Calculated properties

| Formula | Space group | Case | Theory | Remark | Result | expt. |
|---|---|---|---|---|---|---|
| ditungsten nitride | I4₁/amd | - | r²SCAN | the lattice has imaginary phonons at 295 K in one or more functionals | lattice parameter a 4.2883 angstrom; lattice constant c 7.8582 angstrom | - |
| the 180° domain wall on (010) in polar orthorhombic (Pca21) Zr0.986Si0.014O2 | - | with the tetragonal pattern kept and the polar layers in register, one random arrangement of 216 sites | r2SCAN+rVV10 | - | a-axis length of the single-domain crystal 5.268 angstrom; lattice constant b (of a single domain) 5.051 Å; single-domain lattice parameter c 5.082 angstrom | - |
| NaTl-type LiZn | Fd-3m | - | PBEsol | - | lattice parameter a 6.056 angstrom | a = 6.209 Å |
| anatase TiO2 with 2 In for Ti and 1 Mo for Ti in 8 formula units | - | lowest arrangement found, stress-free, space group P1, the ideal anatase cell's axes a ≤ b | LDA | not checked against measurements | lattice parameter a 3.783 angstrom; lattice constant b 3.809 angstrom; lattice constant c 9.975 angstrom; Vf.u. 35.93 Å^3; maximum deviation of the cell angles from 90° 0.5 ° | - |
| polar orthorhombic HfO₂ (space group 29) with cation-site Ca at 6.25% and compensating O vacancies on 3.12% of the O sublattice | - | (001)-oriented film at -2% biaxial strain, single Hf₃₀Ca₂O₆₂ special quasirandom structure | r2SCAN+rVV10 | not checked against measurements | lattice parameter a 5.136 angstrom; b 4.922 angstrom; c 5.154 angstrom | - |
| O-doped wurtzite Al₀.₆₇Sc₀.₃₃N with O on 6.25% of anion sites and charge-compensating vacancies on 2.08% of cation sites | - | zero stress, one Al₃₁Sc₁₆N₄₅O₃ special quasirandom structure (SQS) | LDA | not checked against measurements | lattice parameter a 3.246 angstrom; c 4.925 angstrom | - |
| TaRuTe₄ | Pmn2₁ | a is the shortest and c the longest lattice vector | r²SCAN | without dispersion, so weakly bound layers or chains may lie too far apart | lattice parameter a 3.739 angstrom; lattice constant b 12.567 angstrom; lattice constant c 13.899 angstrom | - |
| LuPdAl | P-62m | - | RPBE | the lattice has imaginary phonons at 295 K in one or more functionals | lattice parameter a 7.1787 angstrom; lattice constant c 3.9987 angstrom | - |
| polar orthorhombic (Pca21) HfO2 with Gd on 6.25% of the cation sites and compensating vacancies on 1.56% of the O sites | - | (001) film at -2% biaxial strain, one quasi-random Hf30Gd2O63 cell | LDA | not checked against measurements | lattice parameter a 5.095 angstrom; b 4.896 angstrom; c 5.103 angstrom | - |
| O-doped wurtzite AlN with O on 6.25% of anion sites and charge-compensating vacancies on 2.08% of cation sites | - | relaxed lattice, Al₄₇N₄₅O₃ simulation cell | HSE06 | not checked against measurements | lattice parameter a 3.106 angstrom; c 4.958 angstrom | - |
| B and Lu co-doped wurtzite AlN (4.17% and 4.17% of cation sites, respectively) | - | zero stress, one Al₄₄B₂Lu₂N₄₈ special quasirandom structure (SQS) | r2SCAN+rVV10 | not checked against measurements | lattice parameter a 3.107 angstrom; c 4.968 angstrom | - |
| layered hexagonal (held flat) ZnO with Li on 8.33% of the cation sites and Ga on 8.33% of the cation sites | - | stress-free, one quasi-random Zn40Li4Ga4O48 cell | r2SCAN+rVV10 | not checked against measurements | lattice parameter a 3.399 angstrom; c 4.416 angstrom | - |
| TiO₂ with a rutile-type crystal structure | - | (111) layer strained 50% of the way to a lattice match with RuO₂, symmetry C2/m, ideal rutile parent-cell axes, a ≤ b | r2SCAN+rVV10 | not checked against measurements; its symmetry isn't settled | lattice parameter a 4.557 angstrom; lattice constant b 4.557 angstrom; lattice constant c 2.966 angstrom; Vf.u. 30.80 Å^3; maximum deviation of the cell angles from 90° 0.8 ° | - |
| wurtzite Zn₀.₆₇Mg₀.₃₃O:Sc with 4.17% cation-site substitution and 2.08% of cation sites vacant for charge compensation | - | zero stress, one Zn₂₉Mg₁₆Sc₂O₄₈ special quasirandom structure (SQS) | LDA | not checked against measurements | lattice parameter a 3.235 angstrom; c 5.033 angstrom | - |
| B-doped wurtzite Al₀.₆₇Sc₀.₃₃N with B on 16.7% of cation sites | - | (0001)-oriented film at +2% biaxial strain, single Al₂₄Sc₁₆B₈N₄₈ special quasirandom structure | r2SCAN+rVV10 | not checked against measurements | lattice parameter a 3.282 angstrom; c 4.749 angstrom | - |
| polar orthorhombic (Pca21) Hf0.5Zr0.5O2 with Al on 6.25% of the cation sites, Si on 3.12% of the cation sites and compensating vacancies on 1.56% of the O sites | - | stress-free, one quasi-random Zr15Hf14Al2SiO63 cell | PBEsol | not checked against measurements; the polar phase is strongly distorted | lattice parameter a 5.236 angstrom; b 4.989 angstrom; c 5.035 angstrom | - |
| charge-compensated Al/Sc co-doped polar orthorhombic ZrO₂ (Pca2_1) with Al on 3.12% and Sc on 3.12% of cation sites and vacancies on 1.56% of O sites | - | zero stress, one Zr₃₀AlScO₆₃ special quasirandom structure (SQS) | HSE06 | not checked against measurements | lattice parameter a 5.255 angstrom; b 5.047 angstrom; c 5.079 angstrom | - |
| AlN:Zn,Zr (12.5 and 12.5 cat%, respectively), layered hexagonal structure with the layers fixed flat | - | zero stress, one Al₃₆Zn₆Zr₆N₄₈ special quasirandom structure (SQS) | LDA | not checked against measurements | lattice parameter a 3.347 angstrom; c 4.266 angstrom | - |
| layered hexagonal Al₀.₆₇Sc₀.₃₃N alloyed with Lu (16.7% of the cation sublattice), flat layers imposed | - | zero stress, one Al₂₄Sc₁₆Lu₈N₄₈ special quasirandom structure (SQS) | PBEsol | not checked against measurements | lattice parameter a 3.522 angstrom; c 4.412 angstrom | - |
| AlN:Mg,Ta (16.7 and 8.33 cat%, respectively), layered hexagonal structure with the layers fixed flat | - | lattice-matched in plane to wurtzite (0001), biaxially strained by -1%, one SQS supercell (Al₃₆Mg₈Ta₄N₄₈) | LDA | not checked against measurements | lattice parameter a 3.132 angstrom; c 4.426 angstrom | - |
| Y-doped wurtzite GaN with Y on 8.33% of cation sites | - | (0001)-oriented film at -2% biaxial strain, single Ga₄₄Y₄N₄₈ special quasirandom structure | r2SCAN+rVV10 | not checked against measurements | lattice parameter a 3.167 angstrom; c 5.280 angstrom | - |
| AlN:Zn,Si (8.33 and 8.33 cat%, respectively), layered hexagonal structure with the layers fixed flat | - | zero stress, one Al₄₀Zn₄Si₄N₄₈ special quasirandom structure (SQS) | r²SCAN | not checked against measurements | lattice parameter a 3.287 angstrom; c 4.180 angstrom | - |
| perovskite BaTiO3 with 1 Ti vacancy and 2 O vacancies in 8 formula units | - | lowest arrangement found, stress-free, space group Cm, pseudocubic axes a ≤ b ≤ c | PBEsol | not checked against measurements | lattice parameter a 3.969 angstrom; lattice constant b 3.969 angstrom; lattice constant c 4.047 angstrom; Vf.u. 63.75 Å^3; average cation–anion–cation bond angle between linked octahedra 172.0 °; maximum deviation of the cell angles from 90° 0.3 ° | - |
| TiO₂ with a rutile-type crystal structure | - | (101) film at -2% biaxial strain, space group P21/c, the ideal rutile cell's axes | PBEsol | not checked against measurements | lattice parameter a 4.549 angstrom; lattice constant b 4.501 angstrom; lattice constant c 2.953 angstrom; Vf.u. 30.22 Å^3; maximum deviation of the cell angles from 90° 1.8 ° | - |
| MgO:Be (rock salt, 4 Be_Mg in 16 f.u.) | - | one quasi-random cell, (111) film clamped to the lattice of NbN, space group P1, pseudocubic axes a ≤ b ≤ c | LDA | not checked against measurements; the rock-salt cell is probably only metastable; the rock-salt cell is far from its ideal form; for one orientation of the dopants | lattice parameter a 4.226 angstrom; lattice constant b 4.228 angstrom; lattice constant c 4.426 angstrom; Vf.u. 19.67 Å^3; maximum deviation of the cell angles from 90° 5.2 ° | - |
| layered hexagonal (held flat) AlN with Er on 8.33% of the cation sites | - | stress-free, one quasi-random Al44Er4N48 cell | LDA | not checked against measurements | lattice parameter a 3.332 angstrom; c 4.191 angstrom | - |
| polar orthorhombic (Pca21) ZrO2 with Se on 1.56% of the anion sites | - | stress-free, Zr32O63Se cell | r²SCAN | not checked against measurements | lattice parameter a 5.309 angstrom; b 5.097 angstrom; c 5.111 angstrom | - |
| MoNi3 | Pmmn | with the a axis shorter than b | r²SCAN | - | lattice parameter a 4.1975 angstrom; lattice constant b 4.9759 angstrom; lattice constant c 4.4196 angstrom | a = 4.228, b = 5.064, c = 4.448 Å (diffraction, on the paper's own axes) |
| rock salt AlN with B on 6.25% of the cation sites | - | stress-free, one quasi-random Al45B3N48 cell | r²SCAN | not checked against measurements | lattice parameter a 4.043 angstrom | - |
| random zinc-blende Ga0.75Al0.25As alloy | - | - | r²SCAN | - | lattice parameter a 5.672 angstrom; average Al-As nearest-neighbor distance 2.456 angstrom; average As-Ga nearest-neighbor distance 2.456 angstrom | - |
| Pca2_1 HfO₂:W with 6.25% W and 3.12% charge-compensating vacancies, both on the cation sublattice | - | zero stress, one Hf₂₉W₂O₆₄ special quasirandom structure (SQS) | HSE06 | not checked against measurements | lattice parameter a 5.261 angstrom; b 5.016 angstrom; c 5.052 angstrom | - |
| TiO₂ with a rutile-type crystal structure | - | (111) layer strained 50% of the way to a lattice match with MoO₂, symmetry C2/c, ideal rutile parent-cell axes, a ≤ b | PBEsol | not checked against measurements | lattice parameter a 4.657 angstrom; lattice constant b 4.657 angstrom; lattice constant c 2.927 angstrom; Vf.u. 31.73 Å^3; maximum deviation of the cell angles from 90° 1.5 ° | - |